Benchmark for C4H5N3O5 (P-1)

Volume: calculated: PET-OMat-S+D3(BJ) (machine-learned potential) 9.554 Å³/atom; r²SCAN+D4 9.389 Å³/atom; rVV10 9.48 Å³/atom; HSE06+D3(BJ) 9.909 Å³/atom; PET-OMAD-S+D3(BJ) (machine-learned potential) 9.253 Å³/atom; SevenNet-0+D3(BJ) (machine-learned potential) 10.09 Å³/atom; r²SCAN+rVV10 9.16 Å³/atom; HSE06+D3 9.644 Å³/atom; r²SCAN+D3(BJ) 9.356 Å³/atom | lab: 9.84 Å³/atom (170 K, diffraction)